First-principles data

## delta-Pd2Al3 (space group P-3m1)
DFT (PBEsol) results
ρλ along the c-axis: 18.61 10⁻¹⁶ Ω m²

## CrFeP (space group Pnma, No. 62)
DFT (PBE) results
maximum spin magnetic moment on a single atom: 2.050 μB

## platinum monogermanide (space group P6_3/mmc, No. 194)
SCAN results
DOS within ~0.2 eV of E_F: 0.417 states/eV per atom
mean Fermi velocity ⟨v_F⟩: 8.095 10⁵ m/s

## Pd2Ni2GeSi3 (space group Pm, No. 6), ε_biax = +3% in the (001) plane
DFT (PBEsol) results
atomic volume: 13.9 A^3/atom

## MgCd4O5 (space group Cm)
PET-OMAD-S+D3(BJ) (machine-learned potential) results
atomic volume: 14.9 A^3/atom

## NaLiNb2O6 (space group R3, No. 146), ε_biax = +0.75% in the (11-20) plane
MACE-MPA-0 (machine-learned potential) results
atomic volume: 12.1 A^3/atom

## WV2ReS8 (space group Pmm2), on the lattice of WMo2ReS8
r2SCAN+D3(BJ) results
average distance from each atom to its closest neighbor: 2.358 Å
average distance from the V site to its 6 nearest neighbors: 2.353 Å

## ordered Zr0.5Ti0.5O2 (space group Cmmm, No. 65)
DFT (PBE) results
computed band gap E_g: 2.09 eV
lab value: Zr0.5Ti0.5O2 (alloy, Pbcn): band gap = 3.65 eV (diffuse reflectance at room temperature)

## Bi4O4Cl3Br (space group Amm2, No. 38), ε_biax = +3% in the (001) plane
PBE+D3(BJ) results
cell length a: 4.031 Å
b lattice parameter: 8.062 Å
unit-cell parameter c: 14.42 Å
density ρ: 7.699 g/cm3
average distance from each atom to its closest neighbor: 2.613 Å
minimum first-shell coordination distance d_min of Cl: 3.094 Å

## hexagonal close-packed palladium, relaxed from hcp
GFN1-xTB (tight binding) results
G_VRH: 13.89 GPa
Young's modulus E in the Hill approximation: 40.43 GPa
energy relative to the face-centred cubic (fcc) structure: 19.72 meV per atom
lab value: Pd (Fm-3m): shear modulus = 44 GPa (ultrasonic pulse-echo overlap), Young's modulus = 117 GPa (99.5% purity)

## inverse perovskite Ba3PbO (space group Pm-3m, No. 221)
revPBE results
bulk modulus: 32 GPa

## ordered Sn0.75Si0.25 (space group P-4m2, No. 115)
WC results
atomic volume: 30.9 A^3/atom

## K2AuAs (space group Cmcm, No. 63), +2% (001) biaxial strain, out-of-plane dimension fixed
PET-MAD-S 1.6 (machine-learned potential) results
energy relative to the unstrained structure: 4.004 meV per atom
direction-averaged in-plane stress σ_ip (positive for tension): 1.004 GPa

## SnZrN2 (space group Ima2, No. 46)
PET-OMAD-S (machine-learned potential) results
atomic volume: 17.0 A^3/atom

## PbSi3Ge4 (space group Amm2, No. 38), [001]–[010] shear strain: +6.75%
DFT (PBE) results
τ: 2.898 GPa

## BaCaHf2O6 (space group P4/mmm, No. 123)
DFT-LDA results
computed direct gap E_g,dir: 3.770 eV

## TaW6Mo (space group P2/m, No. 10), ε_biax = -1% in the (001) plane
EAM (force field) results
atomic volume: 15.9 A^3/atom

## Tl2InGaSe4 (space group I-42m), +4.5% uniaxial strain along [001]
DFT (PBE) results
energy relative to the unstrained structure: 11.59 meV per atom
uniaxial stress (tension positive): 2.912 GPa

## InCu7O4 (space group C2/m, No. 12), ε_biax = -1% in the (001) plane
MACE-MPA-0 (machine-learned potential) results
remark: without LO-TO splitting
highest optical phonon frequency at Γ: 632 cm⁻¹

## ordered W0.75Mo0.25O3 (space group Amm2, No. 38), -1% [100] uniaxial strain
PET-MAD-S 1.6 (machine-learned potential) results
atomic volume: 14.0 A^3/atom

## InGaAl4Sb6 (space group P3m1)
PBE0@PBE results
computed direct gap E_g,dir: 1.549 eV

## Na2TaNbO6 (space group R3)
DFT (PBEsol) results
atomic volume: 11.9 A^3/atom

## GeHf5N8 (space group F-43m, No. 216)
DFT (PBEsol) results
electron band mass: 0.59 mₑ

## K5MnO4 (space group Pmn2_1, No. 31)
PBE+U results
heat of formation: -1.57 eV atom⁻¹

## ordered Mg0.5Zn0.5O (space group R3m, No. 160), +3% (0001) biaxial strain, out-of-plane dimension fixed
WC results
computed band gap E_g: 1.45 eV
lab value: Mg0.5Zn0.5O (alloy, P63mc): band gap = 4.5 eV (film)

## Cu2Sb-type diiron arsenide, ε_biax = +0.75% in the (001) plane
DFT (PBE) results
ε_⊥ (normal to the (001) plane): -0.589 %

## NiCuSn2 (space group Pnnm, No. 58)
SevenNet-0 (machine-learned potential) results
remark: without LO-TO splitting
highest optical phonon frequency at Γ: 229 cm⁻¹

## Hf2ZrNbO8 (space group Pmm2, No. 25), ε_biax = +0.8% in the (001) plane
PET-OMat-S (machine-learned potential) results
energy relative to the unstrained structure: 2.382 meV per atom
direction-averaged in-plane stress σ_ip (positive for tension): 4.197 GPa

## Mg4ZrSnO8 (space group P2/m, No. 10), +4.5% (001) biaxial strain, out-of-plane dimension fixed
rev-vdW-DF2 results
electron band mass: 0.37 mₑ

## ordered Sn0.75Ge0.25O2 (space group Cmmm, No. 65), +2% [010] uniaxial strain
rigid-ion Morse (force field) results
energy relative to the unstrained structure: 5.678 meV per atom
uniaxial stress (tension positive): 7.870 GPa

## In5Ga3Se5S3 (space group Pm, No. 6)
PBE+D3(BJ) results
heat of formation: -0.53 eV atom⁻¹

## AgLi7O4 (space group Cm)
DFT (PBEsol) results
heat of formation: -1.57 eV atom⁻¹